DFT results

Calculations on trigonal Ag₂BrCl₂Li in P3m1, No. 156 with DFT-PBE yield an atomic volume of 21.8 Å³/atom.
Calculations on hexagonal Mo₃N₄W in P6̄m2, No. 187 (-3% axial strain in the [0001] direction) with DFT (LDA) yield an atomic volume of 9.6 Å³/atom.
With PBE+U, we obtain for monoclinic CrO₄Os in C2/m, No. 12 an atomic volume of 10.7 Å³/atom.
Calculations on α-quartz silicon dioxide in P3₂21, No. 154 (-1.2% biaxial strain parallel to (101̄0)) with non-SCC DFTB (tight binding) yield an atomic volume of 12.0 Å³/atom. Experimentally, unstrained SiO2 (P3121) has a volume of 12.58 Å³/atom (diffraction).
Calculations on BeAl in P-6m2 (at 8 GPa) with DFT (r2SCAN) yield an atomic volume of 11.8 Å³/atom.
With SevenNet-0 (machine-learned potential), we obtain for orthorhombic CdZn₁₁ in Pmm2, No. 25 (+1% biaxial strain parallel to (100)) an atomic volume of 15.9 Å³/atom.
Calculations on Ga4PAs3 in I-42m with DFT-PBE yield an atomic volume of 23.0 Å³/atom.
Calculations on InTe in Fm-3m with r²SCAN+D3(BJ)-ATM+SOC yield an atomic volume of 29.8 Å³/atom. When InTe (Fm-3m) is measured, the volume is 29.22 Å³/atom (diffraction).
Calculations on hexagonal tantalum mononitride in P6₃/mmc, No. 194 with DFT-PBEsol yield an atomic volume of 10.6 Å³/atom. When it is measured, the volume is 9.89 Å³/atom (diffraction).
Calculations on tetragonal Nb₂O₆PbSr in P4/mmm, No. 123 with DFT (r2SCAN) yield an atomic volume of 13.3 Å³/atom.
Calculations on orthorhombic F₄K₂OTe in Cmcm, No. 63 with PET-OMat-S (machine-learned potential) yield an atomic volume of 19.4 Å³/atom. In the lab, F4K2OTe (Cmcm) shows a volume of 17.95 Å³/atom (diffraction).
Calculations on SnZr2CGe2 in I-4m2 (-3% biaxial strain in the (001) plane) with DFT (r2SCAN) yield an atomic volume of 23.3 Å³/atom.
Calculations on monoclinic O₈ScTa₂Y in P2, No. 3 (+1% biaxial strain parallel to (001)) with DFT (LDA) yield an atomic volume of 11.3 Å³/atom.
With SevenNet-0+D3(BJ) (machine-learned potential), we obtain for orthorhombic KOSY in Pmm2, No. 25 an atomic volume of 26.7 Å³/atom.
With PET-OMat-S (machine-learned potential), we obtain for cubic Cs₂I₆LiSb in Fm3̄m, No. 225 an atomic volume of 44.5 Å³/atom.
Calculations on orthorhombic In₄P₃Sb in Amm2, No. 38 (+1.2% axial strain in the [010] direction) with SevenNet-0 (machine-learned potential) yield an atomic volume of 29.0 Å³/atom.